Task: estimate the r2SCAN result for La2Zr2O7 (lanthanum zirconate) (No. 227).
Answer: volume 14.4 Å³ per atom
Experimentally, La2Zr2O7 (Fd-3m) has a volume of 14.35 Å³/atom (diffraction).

Q: What does r²SCAN+rVV10 give for langbeinite-type Cr3Mg2O12Rb2?
A: The volume is 14.6 Å³ per atom.

Q: What does r2SCAN give for La4O4Se3 (No. 38)?
A: The volume is 21.2 Å³ per atom.
Measurements on La4O4Se3 (Amm2) find a volume of 21.02 Å³/atom (298 K, diffraction).

Task: estimate the r2SCAN result for AgBa2Pd3 (No. 194).
Answer: volume 22.6 Å³ per atom

Q: What does r2SCAN give for Hg2Na3Pb2Tb (No. 69)?
A: The volume is 25.9 Å³ per atom.

Q: What does r²SCAN+rVV10 give for Cl14In4Li4Mg3 (No. 65)?
A: The volume is 23.2 Å³ per atom.

Q: What does r2SCAN give for AsCs10F27Zr5 (No. 8)?
A: The volume is 21.1 Å³ per atom.

Q: What does r2SCAN give for Cu2ScZr (No. 225)?
A: The volume is 17.1 Å³ per atom.

Q: What does HSE06 give for B2Li3LuO6 (No. 147)?
A: The volume is 10.1 Å³ per atom.

Q: What does r²SCAN+rVV10 give for Cl3Rb (No. 123)?
A: The volume is 34.2 Å³ per atom.

Q: What does r2SCAN give for Lu2MoO6 (No. 15)?
A: The volume is 12.2 Å³ per atom.

Q: What does vdW-DF3-opt2 give for CdHIS (No. 31)?
A: The volume is 23.5 Å³ per atom.

Task: estimate the r2SCAN result for NbO7PZr (No. 147).
Answer: volume 18.2 Å³ per atom

Task: estimate the HSE06 result for NaO6ScTi2 (No. 146).
Answer: volume 10.9 Å³ per atom

Q: What does PBE give for ReC (rhenium monocarbide) (No. 221)?
A: The volume is 11.7 Å³ per atom.

Task: estimate the r²SCAN+rVV10 result for AlBeC2Lu (No. 10).
Answer: volume 11.1 Å³ per atom